{"formula": "Cd1 Hg6 Te7", "sg": "Cm, monoclinic", "case": "Br_{Te} (site 6 of 7), 1 of 21 replaced", "xc": "PET-OMat-S (machine-learned potential)", "ΔE_sub [eV]": -0.52}
{"formula": "Ag1 Cu1 P1 S4", "sg": "I4̄, tetragonal", "xc": "DFT-r2SCAN", "unit-cell edge length a [Å]": 5.931, "unit-cell edge length c [Å]": 8.607}
{"formula": "Al2 Cu1 Ti1", "sg": "P1, triclinic", "case": "neutral V_{Cu}, 36-atom simulation cell", "xc": "DFT-r2SCAN", "DOS within ~0.4 eV of EF [states/eV per atom]": 0.635}
{"formula": "(100) Ba2 Cd1 Sb2 surface", "sg": "Cmc2₁, orthorhombic", "case": "7.3 Å slab", "xc": "DFT (LDA)", "remark": "doubtful: it includes the strain energy of another functional's geometry", "surface formation energy [J m-2]": 0.74}
{"formula": "chalcopyrite CuAlS₂", "sg": "I4̄2d, tetragonal", "case": "Sb_{Al}, 1 of 8 replaced", "xc": "TM", "calculated maximum gap around the Fermi energy [eV]": 1.263, "calculated energy gap between occupied and unoccupied states [eV]": 1.263, "experiment": "undoped CuAlS2 (I-42d): band gap = 3.4 eV"}
{"formula": "Ba1 Bi1 Se3", "sg": "P1̄, triclinic", "case": "neutral V_{Se} (4-fold site), 30-atom simulation cell", "xc": "SCAN+rVV10", "calculated maximum gap around the Fermi energy [eV]": 0.900, "calculated energy gap between occupied and unoccupied states [eV]": 0.900, "experiment": "undoped Ba1 Bi1 Se3 (orthorhombic Ba1 Bi1 Se3 type, P212121): band gap = 0.9 eV (powder, 300 K, diffuse reflectance)"}
{"formula": "Pd9Au2Zn", "sg": "P4/mmm", "case": "Co substituting for Pd (site 1 of 4), 1 in 18", "xc": "DFT-r2SCAN", "unit-cell edge length a [Å]": 3.958, "unit-cell edge length c [Å]": 11.55, "average nearest-neighbor distance at the 12-coordinate dopant site [Å]": 2.683, "atomic volume change ΔΩ/Ω0 [%]": -0.737}
{"formula": "Ag1 Cu8 Ni1 Pt2", "sg": "P2/m, monoclinic", "xc": "r²SCAN+SOC", "DOS within ~0.4 eV of EF [states/eV per atom]": 0.550}
{"formula": "keatite (SiO₂)", "case": "Ir_{Si} (site 1 of 2), 1 of 12 replaced", "xc": "DFT-PBEsol", "remark": "doubtful: the run may have ended in a false, metastable or unconverged electronic or spin state", "ΔE_sub [eV]": 9.89}
{"formula": "Co2 Ni1 W1", "sg": "I4̄m2, tetragonal", "xc": "SevenNet-0 (machine-learned potential)", "average volume per atom [A^3/atom]": 11.8}
{"formula": "(100) Ca1 Fe1 Sn3 surface", "sg": "I4mm, tetragonal", "case": "7.1 Å slab", "xc": "DFT-HSE06", "remark": "doubtful: the cells may differ in a second way, such as a distortion that only some of them made, so their differences needn't come from the stated change", "max. atomic spin moment ms [μ_B]": 2.961}
{"formula": "(112̄0) As1 Ba1 H1 Mg1 surface", "sg": "P3m1, trigonal", "case": "9.0 Å slab", "xc": "DFT (LDA)", "remark": "doubtful: it includes the strain energy of another functional's geometry", "surface formation energy [J m-2]": 0.86}